{"compound": "PdK2Cl2F2", "space_group": "Cmmm", "method": "DFT-HSE06", "calculated minimum vertical gap between the valence and conduction bands [eV]": 3.13}
{"compound": "KBS2", "space_group": "C2/c", "method": "DFT-r2SCAN", "density ρ [g cm⁻³]": 2.13, "ΔE vs. competing phases [meV/atom]": 64, "cohesive energy [eV per atom]": 4.19}
{"compound": "FeF2", "space_group": "C2/m", "method": "DFT-HSE06", "calculated minimum vertical gap between the valence and conduction bands [eV]": 3.78, "density ρ [g cm⁻³]": 3.99, "lab value": "FeF2 (rutile, P42/mnm): density 4.28 g/cm³"}
{"compound": "Mg10Ba3Cs4P10", "space_group": "I4/mmm", "method": "DFT-r2SCAN", "density ρ [g cm⁻³]": 3.49, "ΔE vs. competing phases [meV/atom]": 29, "cohesive energy [eV per atom]": 3.17}
{"compound": "Rh2CuIn", "space_group": "Fm-3m", "method": "DFT-r2SCAN", "net magnetization [μB per atom]": 0.0}
{"compound": "Co2LiO4", "space_group": "Imma", "system": "element: Li", "method": "r2SCAN+U", "hull distance of the fully Li-depleted structure [meV/atom]": 242}
{"compound": "YLi2Si2", "space_group": "I4/mmm", "method": "DFT-PBE", "density ρ [g cm⁻³]": 2.94, "ΔE vs. competing phases [meV/atom]": 22, "cohesive energy [eV per atom]": 3.80, "electronic density of states at the Fermi level N(E_F) [per eV per atom]": 0.26}
{"compound": "NbTiZrAs", "space_group": "I-4", "method": "DFT-r2SCAN", "formation energy per atom [eV per atom]": -0.7}
{"compound": "Ca2TiRuO6", "space_group": "P21/c", "method": "DFT-r2SCAN", "net magnetization [μB per atom]": 0.2}
{"compound": "La2NaSbO6", "space_group": "R-3", "method": "r2SCANh", "net magnetization [μB per atom]": 0.0}
{"compound": "SnBe4Co2Hf12", "space_group": "Immm", "system": "spin-restricted", "method": "DFT-r2SCAN", "formation energy per atom [eV per atom]": -0.1}
{"compound": "HgLiCsS2", "space_group": "I-4m2", "method": "DFT-HSE06", "calculated energy band gap [eV]": 2.2}
{"compound": "Be4Cl3F5", "space_group": "P1", "method": "DFT-HSE06", "calculated energy band gap [eV]": 7.9}
{"compound": "GaMgSbTe", "space_group": "R3m", "method": "r2SCAN+rVV10", "formation energy per atom [eV per atom]": -0.6}
{"compound": "OsRe", "space_group": "Pmma", "method": "DFT-PBE", "formation energy per atom [eV per atom]": -0.1}
{"compound": "Au6TeS2", "space_group": "P42/nnm", "method": "HSEsol", "formation energy per atom [eV per atom]": 0.0}
{"compound": "TiZnLa2O6", "space_group": "I4/m", "method": "DFT-HSE06", "calculated minimum vertical gap between the valence and conduction bands [eV]": 4.89, "lab value": "TiZnLa2O6 (P21/c): band gap 3.9 eV (powder, diffuse reflectance)"}
{"compound": "Cu2EuLi2Ge2", "space_group": "R-3m", "method": "DFT-PBE", "maximum on-site magnetic moment [μB]": 6.62, "magnetic polarization J [T]": 0.61, "magnitude of the spin polarization at the Fermi level [%]": 53, "E(lowest non-FM order) − E(FM) [meV per magnetic atom]": 5}
{"compound": "GaBa2KSe4", "space_group": "I-42m", "method": "r2SCAN+rVV10", "density ρ [g cm⁻³]": 4.94, "ΔE vs. competing phases [meV/atom]": 78, "cohesive energy [eV per atom]": 4.09}
{"compound": "BaMg2Cd6", "space_group": "R-3m", "method": "DFT-r2SCAN", "density ρ [g cm⁻³]": 6.28, "ΔE vs. competing phases [meV/atom]": 45, "cohesive energy [eV per atom]": 1.51, "electronic density of states at the Fermi level N(E_F) [per eV per atom]": 0.40}
{"compound": "Nb5Si3B", "space_group": "P6_3/mcm", "method": "DFT-r2SCAN", "formation energy per atom [eV per atom]": -0.8}
{"compound": "Ag2Rb6OS", "space_group": "Fm-3m", "method": "DFT-HSE06", "V/N [A^3/atom]": 43}
{"compound": "CrSeF", "space_group": "I4_1md", "method": "DFT-PBE", "formation energy per atom [eV per atom]": -1.3}
{"compound": "GaZrPd2", "space_group": "P6_3/mmc", "method": "DFT-PBE", "net magnetization [μB per atom]": 0.0}
{"compound": "NbRhBa2O6", "space_group": "Fm-3m", "system": "species: O2, start: crystal", "method": "DFT-r2SCAN", "−ΔE_rxn for O2 uptake [eV per molecule]": 0.83, "relative mass taken up as O2 in the first step [%]": 1.4}
{"compound": "MgOs2P2", "space_group": "I4/mmm", "method": "DFT-r2SCAN", "V/N [A^3/atom]": 15}
{"compound": "AlAu2U", "space_group": "Pnma", "method": "DFT-PBE", "density ρ [g cm⁻³]": 13.29, "ΔE vs. competing phases [meV/atom]": 72, "cohesive energy [eV per atom]": 4.22, "electronic density of states at the Fermi level N(E_F) [per eV per atom]": 1.57}
{"compound": "Co3B", "space_group": "I-4", "method": "DFT-r2SCAN", "V/N [A^3/atom]": 9, "lab value": "Co3B (Pnma): volume 9.54 Å³/atom (diffraction)"}
{"compound": "La2O2Te", "space_group": "I4/mmm", "method": "DFT-r2SCAN", "modulus of rigidity (G) [GPa]": 36, "tensile modulus [GPa]": 92}
{"compound": "Ir2La", "space_group": "Fd-3m", "method": "DFT-PBE", "bulk modulus K [GPa]": 175}
{"compound": "LiZnF3", "space_group": "Cm", "method": "DFT-PBEsol", "formation energy per atom [eV per atom]": -2.5}
{"compound": "Mn2CoO4", "space_group": "P2/m", "method": "r2SCAN+rVV10", "formation energy per atom [eV per atom]": -1.8}